First-principles data

Task: estimate the DFT (PBE) result for InPb2N (P63/mmc).
Answer: heat of formation 0.4 eV atom⁻¹

Task: estimate the PBE+D3(BJ) result for monoclinic Mo4Se4TeS3 (Cm).
Answer: heat of formation -0.7 eV atom⁻¹

Q: What does MACE-MPA-0 (machine-learned potential) give for orthorhombic Li2SeO4 (Cmcm)?
A: The heat of formation is -1.5 eV atom⁻¹.
As measured, Li2SeO4 (R-3) has a formation enthalpy of -1127.7 kJ/mol (single crystal, 298.15 K, solution calorimetry).

Task: estimate the DFT (PBEsol) result for orthorhombic MoFe2B4 (Immm).
Answer: heat of formation -0.5 eV atom⁻¹

Q: What does DFT (PBE) give for monoclinic NaScMn4As4 (C2/m) (remark: doubtful: it includes the strain energy of another functional's geometry)?
A: The heat of formation is -0.3 eV atom⁻¹.

Task: estimate the DFT (PBEsol) result for Au4NiIn2Sn (Pmm2).
Answer: heat of formation 0.0 eV atom⁻¹

Q: What does DFT-LDA give for tetragonal SrAg2Sn2 (I4/mmm)?
A: The heat of formation is -0.4 eV atom⁻¹.

Task: estimate the DFT (PBE) result for monoclinic TaNb2CN2 (Cm).
Answer: heat of formation -0.9 eV atom⁻¹

Task: estimate the PET-OMAD-S (machine-learned potential) result for orthorhombic CdHgZnTe3 (Imm2).
Answer: heat of formation -0.3 eV atom⁻¹

Task: estimate the PET-MAD-S 1.6 (machine-learned potential) result for hexagonal ZnTe (P6422).
Answer: heat of formation -0.4 eV atom⁻¹
In experiments on ZnTe (F-43m), the formation enthalpy is -119 kJ/mol (at 298 K).

Q: What does DFT (PBEsol) give for cubic Sr2TiSnO6 (Fm-3m)?
A: The heat of formation is -2.8 eV atom⁻¹.

Task: estimate the DFT-LDA result for orthorhombic NbMo (Cmmm).
Answer: heat of formation -0.1 eV atom⁻¹